- Cu5NiSn2 [Amm2], ε_biax = -1% in the (010) plane: GGA-PBEsol average volume per atom 13.5 Å^3/atom
- ZrPdNi2Si4 [Pm], ε_biax = +1.5% in the (001) plane: PET-OMat-S (machine-learned potential) average volume per atom 14.5 Å^3/atom
- In2Ga2SeTe3 [Fmm2], P = 6 GPa: DFT-LDA average volume per atom 23.6 Å^3/atom
- ordered W0.5Mo0.5N [Imm2], +2.4% uniaxial strain parallel to [010]: SCAN average volume per atom 10.2 Å^3/atom
- InBN2 [P-62m]: rev-vdW-DF2 (remark: doubtful) direction-averaged hole mass m_h (harmonic mean) 0.697 mₑ
- rock salt silver chloride [Fm-3m]: r²SCAN+D3(BJ) average volume per atom 20.8 Å^3/atom; vs expt.: volume = 21.33 Å³/atom (diffraction)
- BiIn2GaS6 [R3]: SevenNet-0 (machine-learned potential) lowest ω_opt(Γ) (< 0 if imaginary) 41.97 cm^-1
- InNbC2 [P3m1], ordered, space group P3m1, 25% unlike pairs: GGA-PBEsol ΔH_f 0.60 eV atom⁻¹
- ordered W0.25Mo0.75O3 [Pm], ε_biax = -0.5% in the (001) plane: GGA-PBE direction-averaged hole mass m_h (harmonic mean) 1.745 mₑ
- Si7C [P-43m], ε_biax = -3% in the (001) plane: MS2 average volume per atom 16.6 Å^3/atom
- 2H-tungsten diselenide [P63/mmc], ε_biax = -2.4% in the (0001) plane: GFN1-xTB (tight binding) average volume per atom 18.1 Å^3/atom; vs expt.: unstrained WSe2 (P63/mmc): volume = 20.15 Å³/atom (diffraction)
- Ti2O3 (titanium(III) oxide) [R-3c], in the unit cell of V2O3: GGA-PBEsol density of states N(E) averaged over approximately E_F ± 0.2 eV 0.502 states/eV per atom
- ordered Ga0.125Al0.875P [Pm], +2% uniaxial strain parallel to [010]: GGA-PBEsol direction-averaged hole mass m_h (harmonic mean) 0.419 mₑ, strain energy 3.073 meV per atom, applied uniaxial stress (σ > 0 for tension) 2.395 GPa
- GaAlNP [P3m1], -1% uniaxial strain parallel to [11-20]: GGA-PBEsol cell parameter a 3.503 angstrom, c-axis length 5.824 angstrom, density 3.829 g/cm³, mean nearest-neighbor separation 2.031 angstrom, shortest Ga–X distance (X in the first shell) 2.087 angstrom, distance from gallium to the furthest atom in its first coordination sphere 2.336 angstrom
- Y2MgSe4 [Fd-3m]: PET-OMAD-S (machine-learned potential) average volume per atom 27.4 Å^3/atom
- InGa2Sb3 [P63mc]: GGA-PBEsol Voigt–Reuss–Hill shear modulus 23.79 GPa, E_Hill 61.09 GPa, elastic constant C11 79.64 GPa, elastic constant C12 32.95 GPa, elastic constant C13 25.51 GPa, elastic constant C33 97.88 GPa
- LiScFe2O4 [P4/mmm]: WC density of states N(E) averaged over approximately E_F ± 0.2 eV 0.457 states/eV per atom, near-E_F spin polarization -58.78 %, largest local magnetic moment (spin contribution) 2.490 Bohr magnetons
- AgNO3 (silver nitrate) [R-3c]: HSE06@PBE calculated lowest direct bandgap 3.632 eV
- PbZrBr6 [P312]: SevenNet-l3i5+D3(BJ) (machine-learned potential) Voigt–Reuss–Hill shear modulus 3.68 GPa, E_Hill 9.89 GPa, elastic constant C11 18.45 GPa, elastic constant C12 10.68 GPa, elastic constant C13 4.33 GPa, elastic constant C33 19.00 GPa
- WC (tungsten carbide) [P63mc]: r2SCAN meta-GGA average volume per atom 12.5 Å^3/atom; vs expt.: WC (P-6m2): volume = 10.38 Å³/atom (diffraction)
- W4S5Se3 [Pm]: PBE+D3(BJ) average volume per atom 18.3 Å^3/atom
- TaCo4Al [P-3m1], AFM stacking of FM (11-20) layers: DFT-LDA density of states N(E) averaged over approximately E_F ± 0.4 eV 1.271 states/eV per atom, near-E_F spin polarization -11.99 %, largest local magnetic moment (spin contribution) 0.813 Bohr magnetons
- CrS2 (chromium disulfide) [I-42d]: SevenNet-l3i5 (machine-learned potential) (remark: doubtful: it includes the strain energy of another functional's geometry) ΔH_f -0.36 eV atom⁻¹
- α-cristobalite GeO2 [P41212], +1.2% biaxial strain in the (001) plane: PBE+D3(BJ) strain energy 0.492 meV per atom, average in-plane stress (σ_xx + σ_yy)/2 (tensile > 0) 0.504 GPa